Calculated properties

## tetragonal Pt2Si (I4/mmm, no. 139)
rev-vdW-DF2 results
atomic volume: 15.7 Å³/atom
experiment: volume 15.49 Å³/atom (diffraction)